stannite-type Cu₂ZnSnS₄ / DFT (r2SCAN) / unit-cell edge length a: 5.404 Å / lattice parameter c: 10.85 Å / calculated density: 4.604 g/cc / avg. NN distance rNN: 2.320 Å / mean nearest-neighbour (NN) distance of sulfur for a coordination number of 4: 2.345 Å; vs measured: a = 5.427, c = 10.848 Å (kesterite, powder, X-ray diffraction), density 4.567 g/cm³ (kesterite, powder, X-ray density, X-ray diffraction)
TbOs₂Si₂ [I4/mmm] / DFT (PBEsol) / unit-cell edge length a: 4.108 Å / lattice parameter c: 9.667 Å / calculated density: 12.12 g/cc / avg. NN distance rNN: 2.533 Å; vs measured: a = 4.134, c = 9.725 Å